Calculated properties

TM predicts that Ru₃Si (Fm-3m, #225) has a net spin moment of 0.46 μ_B/atom.

DFT-PBEsol predicts that C₂Co₅Ga (Immm, #71) ((001) biaxial strain, ε = -0.5%) (remark: doubtful) has a net spin moment of 0.00 μ_B/atom.

MS0 gives Hf₄MoNbSe₆Te₆ (P1, #1) a net spin moment of 0.07 μ_B/atom.

rVV10 predicts that NbS₂Se₂V (P-3m1, #164) (spin-polarized, FM) has a net spin moment of 0.13 μ_B/atom.

WC gives RbNaRuF6 (P312) a net spin moment of 0.22 μ_B/atom.

DFT-PBEsol predicts that Cs₃MoO₈ (I-42m, #121) has a net spin moment of 0.08 μ_B/atom.

DFT-r2SCAN gives AuF₆Ni (P3, #143) a net spin moment of 0.16 μ_B/atom.

DFT-HSE06 gives Ca2RhZnO6 (C2/m) (at 5 GPa) a net spin moment of 0.30 μ_B/atom.

DFT-PBEsol predicts that Fe₆IrSi (R-3m, #166) (at the lattice parameters of Fe₆IrGa) has a net spin moment of 1.77 μ_B/atom.

DFT-r2SCAN gives Ti4Mn3Ru (Pmmm) (remark: doubtful) a net spin moment of 0.27 μ_B/atom.

HSE06+D3(BJ) predicts that BaI₄V (P2/m, #10) (parallel spin configuration) has a net spin moment of 0.50 μ_B/atom.

DFT-PBEsol gives CoGeSm (P4/nmm, #129) (at the lattice parameters of SmCoSi) a net spin moment of 2.03 μ_B/atom.

DFT (LDA) gives FePt₉Ti₂ (P4/mmm, #123) (remark: not the ground state) a net spin moment of 0.39 μ_B/atom.

DFT-r2SCAN predicts that Fe5CoPd2Ni2 (P4/mmm) (-2% biaxial strain in the (001) plane) has a net spin moment of 1.88 μ_B/atom.

DFT-r2SCAN predicts that Ca4FeNi2C5 (C2/m) (remark: not the ground state) has a net spin moment of 0.18 μ_B/atom.

DFT-HSE06 gives CrIr2Sn (Fm-3m) a net spin moment of 1.02 μ_B/atom.

DFT-r2SCAN predicts that TiNb3CrN5 (Imm2) has a net spin moment of 0.23 μ_B/atom.

LAK predicts that O₄TaTi (P2/c, #13) has a net spin moment of 0.17 μ_B/atom.

WC gives IrMnNiTa (Pmmm, #47) a net spin moment of 0.44 μ_B/atom.

DFT-r2SCAN predicts that Cs2Eu2AsSb (P4mm) has a net spin moment of 2.33 μ_B/atom.

DFT-r2SCAN predicts that Co₂Ga₄IrPd (R-3m, #166) has a net spin moment of 0.28 μ_B/atom.

DFT (LDA) gives Fe₂GeSbZr₂ (I-42d, #122) (spin-polarized, FM) a net spin moment of 0.49 μ_B/atom.

HSE12s gives Fe₆Ni₂PdPt₃ (P4/mmm, #123) a net spin moment of 1.94 μ_B/atom.

DFT-PBEsol predicts that NpMn2Ge2 (I4/mmm) (remark: not the ground state) has a net spin moment of 1.45 μ_B/atom.

DFT-PBEsol gives Co₃Fe₂Re₃ (Pm, #6) a net spin moment of 0.00 μ_B/atom.

DFT-PBEsol predicts that CrMo₂N₂Nb (P4mm, #99) (+3% (001) biaxial strain, out-of-plane dimension fixed) has a net spin moment of 0.34 μ_B/atom.

AM05 predicts that CoGeMnRh (F-43m, #216) (under uniaxial strain of +2% in the [111] direction, other dimensions fixed) has a net spin moment of 1.25 μ_B/atom. Experimentally, CoGeMnRh (LiMgPdSn-type (Y-type) cubic Heusler, F-43m) has a saturation moment per atom of 1.225 μB (5 K, vibrating sample magnetometry up to 50 kOe).

DFT-PBEsol predicts that TiNiSi-type CoMnSi has a net spin moment of 1.08 μ_B/atom.

DFT (LDA) gives Bi₂FeO₆Ru (P4/mmm, #123) (under 5 GPa) a net spin moment of 0.51 μ_B/atom.

DFT-PBEsol predicts that CoGeRhTi (R3m, #160) ((0001) biaxial strain, ε = -0.8%) has a net spin moment of 0.00 μ_B/atom.

DFT-r2SCAN predicts that As₂CaCePd₂ (Pmma, #51) has a net spin moment of 0.11 μ_B/atom.

PBEsol+SOC gives CoGeMn₂ (P4/mmm, #123) ((001) biaxial strain, ε = +3%) a net spin moment of 1.35 μ_B/atom. Experiment gives unstrained CoGeMn2 (F-43m) a saturation moment per atom of 0.7475 μB (polycrystal, 5 K, SQUID).